Calculated properties

[vdW-DF-cx] spinel cobalt(II,III) oxide (remark: without LO-TO splitting): highest-frequency Γ mode without LO–TO splitting = 639 cm^-1; vs observed: highest zone-centre phonon = 691 cm⁻¹ (spinel, 312 K, A1g, Raman-active modes only)
[r²SCAN+rVV10] tetragonal bismuth oxychloride (remark: without LO-TO splitting): highest-frequency Γ mode without LO–TO splitting = 487 cm^-1
[r²SCAN+D3] ytterbium telluride (YbTe) (No. 225) (remark: without LO-TO splitting): highest-frequency Γ mode without LO–TO splitting = 123 cm^-1; vs observed: zone-centre TO phonon = 98 cm⁻¹ (IR)
[r²SCAN+D4] sodium trititanate (Na2Ti3O7) (No. 11) (remark: without LO-TO splitting): highest-frequency Γ mode without LO–TO splitting = 915 cm^-1
[vdW-DF3-opt2] B3 aluminum arsenide (remark: without LO-TO splitting): highest-frequency Γ mode without LO–TO splitting = 350 cm^-1; vs observed: highest zone-centre phonon = 363 cm⁻¹ (zinc blende, Raman)
[r²SCAN+D3] NaCl-type potassium bromide (remark: without LO-TO splitting): highest-frequency Γ mode without LO–TO splitting = 123 cm^-1; vs observed: KBr (Fm-3m): highest zone-centre phonon = 115 cm⁻¹ (film, far-infrared transmission)
[PET-OMat, harmonic, on a structure that the potential relaxed and DFT didn't] chalcostibite copper antimony disulfide (No. 62) (remark: without LO-TO splitting): highest-frequency Γ mode without LO–TO splitting = 327 cm^-1; vs observed: CuSbS2 (orthorhombic chalcostibite, Pnma): highest zone-centre phonon = 332 cm⁻¹ (film, Raman spectroscopy)
[revTPSS] rock salt calcium selenide (remark: without LO-TO splitting): highest-frequency Γ mode without LO–TO splitting = 179 cm^-1; vs observed: highest zone-centre phonon = 168 cm⁻¹ (single crystal, infrared reflection)
[HSEsol] B2 thallium chloride (remark: without LO-TO splitting): highest-frequency Γ mode without LO–TO splitting = 46 cm^-1; vs observed: zone-centre TO phonon = 63 cm⁻¹ (infrared reflectivity oscillator fit)
[LAK] NdGaO3 (Pnma) (remark: without LO-TO splitting): highest-frequency Γ mode without LO–TO splitting = 672 cm^-1
[r²SCAN+D3] InTe (Fm-3m) (remark: without LO-TO splitting): highest-frequency Γ mode without LO–TO splitting = 88 cm^-1
[BEEF-vdW] orthorhombic palladium diselenide (remark: without LO-TO splitting): highest-frequency Γ mode without LO–TO splitting = 249 cm^-1; vs observed: highest zone-centre phonon = 271.5 cm⁻¹ (orthorhombic puckered pentagonal layered, 300 K, Raman)
[optB88-vdW] 1T-titanium diselenide (No. 164) (remark: without LO-TO splitting): highest-frequency Γ mode without LO–TO splitting = 286 cm^-1
[vdW-DF3-opt2] calcite-type iron borate (No. 167) (remark: without LO-TO splitting): highest-frequency Γ mode without LO–TO splitting = 1159 cm^-1
[optB88-vdW] titanium trisulfide (TiS3) (No. 11) (remark: without LO-TO splitting): highest-frequency Γ mode without LO–TO splitting = 529 cm^-1; vs observed: highest zone-centre phonon = 559 cm⁻¹ (Ag diatomic S-S stretch, Raman)
[PBE+D3] Ruddlesden-Popper strontium orthotitanate (No. 139) (remark: without LO-TO splitting): highest-frequency Γ mode without LO–TO splitting = 551 cm^-1; vs observed: highest zone-centre phonon = 578 cm⁻¹ (powder, Raman)